Computed values

Compound  Space group  Case  Method  Remark  Bulk modulus [GPa]  observed
rhombohedral ScPd2Ga4  No. 166  -  r2SCAN  -  113  -
UPd2Si2  I4/mmm  -  PET-OMat-S (machine-learned potential)  -  136  -
Ni3AuO  Pm-3m  -  SOGGA  -  217  -
orthorhombic TlNa2Bi  No. 59  -  vdW-DF-cx  -  22  -
Mn3Pd11  C2/m  -  SevenNet-l3i5 (machine-learned potential)  -  116  -
cubic La3Li3Sb4  No. 220  -  PET-OMat-S (machine-learned potential)  -  47  -
ZrAu5Ag2  I4/mmm  -  MACE-MPA-0 (machine-learned potential)  -  109  -
orthorhombic BaZnGa2Ge  No. 22  F222 order  PET-OMat-S (machine-learned potential)  -  46  -
cubic Mn6FeInO2  No. 225  -  PBEsol  -  129  -
trigonal K2ReF6  No. 164  -  r2SCAN  -  36  -
AsSbSeTe2  R3m  -  PET-OMat-S+D3(BJ) (machine-learned potential)  -  38  -
Ti3Si5Ge  C2  -  PBEsol  -  150  -
orthorhombic Mg2PtPd3  No. 65  -  PBEsol  -  143  -
orthorhombic Au5Co  No. 65  -  SevenNet-0 (machine-learned potential)  -  142  -
rhombohedral ZrS2  No. 166  -  r²SCAN+D3(BJ)  -  37  ZrS2 (P-3m1): bulk modulus = 32.7 GPa (powder, synchrotron XRD without pressure medium)
Ba2SnSb2  Immm  -  MACE-MPA-0 (machine-learned potential)  -  36  -
tetragonal TiAgGe2  No. 129  -  PET-MAD-S 1.6 (machine-learned potential)  -  106  -
orthorhombic Y2OsNiGe4  No. 38  -  HSE06  -  109  -
orthorhombic Mg2BeS2Te  No. 36  -  PET-OMat-S (machine-learned potential)  -  55  -
cubic Mn2GaS4  No. 227  -  r2SCAN  not the ground state  85  -
tetragonal Ti4TaC5  No. 87  -  r2SCAN  -  279  -
orthorhombic Ba2PtCuAl4  No. 38  -  PBEsol  -  54  -
RbKHgSb  P-6m2  -  SevenNet-l3i5 (machine-learned potential)  -  15  -
BaLa2Fe  R-3m  -  PBEsol  -  20  -